DFT results

Compound & Symmetry & System & Theory & Result & measured \\
\hline
V2Re & P-3m1 & - & r2SCAN & magnetization M 0.00 μB per atom & - \\
KNaMo3O10 & Pnma & - & r2SCAN+U & ΔH$_f$ -2.03 eV/atom & - \\
Li$_2$Ni$_{12}$As$_7$ & P$\bar{6}$, #174 & - & r2SCAN+rVV10 & magnetization M 0.00 μB per atom & - \\
Ag$_{11}$V$_{12}$O$_{36}$ & C2, #5 & - & r2SCAN+U & bulk elastic modulus 36 GPa & - \\
TlVO2F2 & Cmcm & - & r2SCAN+rVV10 & magnetization M 0.00 μB per atom & - \\
CaNi$_4$B$_4$ & P4$_2$/n, #86 & H$_{\mathrm{i}}$ center & r2SCAN & H binding energy (one added atom) -0.42 eV; relaxation volume of one H interstitial 2.8 Å^3; total magnetic moment of the cell with one extra H atom relative to the pristine cell 0.00 μB & - \\
ordered In$_{0.5}$Ga$_{0.5}$N & Pmc2$_1$, #26 & - & HSE06 & calculated minimum direct band gap 1.63 eV & In0.5Ga0.5N (alloy, wurtzite, P63mc): band gap = 1.75 eV (film, 295 K, optical absorption) \\
KLaBiSb$_3$O$_{11}$ & P23, #195 & - & r2SCAN+U & elastic shear modulus 59 GPa; modulus of elasticity 153 GPa & - \\